Ag3InAl2Se6 (I-4), at a pressure of 2 GPa by r2SCAN → ΔV/V0 -3.245 %
La2AsBi (P4/mmm) by r2SCAN → C33 138.6 GPa, C44 25.40 GPa, Hill-averaged Poisson ratio 0.247, longitudinal wave velocity of the polycrystalline aggregate 3.922 km s⁻¹, vt (polycrystal) 2.274 km s⁻¹, Debye temperature from elastic wave velocities 233.3 K
LiAuF2 (R-3m) by HSE06 → electron effective mass m* 1.11 mₑ
BaCaIr3Rh (R-3m) by r2SCAN → cell volume per atom 19.1 Å³ per atom
BAl3PSb3 (R3m) by MS2 → mean density of states in a window of roughly ±0.2 eV centred on EF 0.077 states/eV per atom
Ni3InSn2 (P6/mmm) by LDA → mean density of states in a window of roughly ±0.2 eV centred on EF 0.354 states/eV per atom
FeNi2 (Pnma) by LDA → magnetization M 1.30 Bohr magnetons per atom; vs measured: FeNi2 (alloy, Fm-3m): saturation moment per atom 1.444 μB (2 K, SQUID)
AlSbSe (P2_1/m), using the AlAsSe cell parameters by rev-vdW-DF2 → modulus of rigidity (Hill average) 12.44 GPa, modulus of elasticity (Hill average) 33.08 GPa, Hill-averaged Poisson ratio 0.330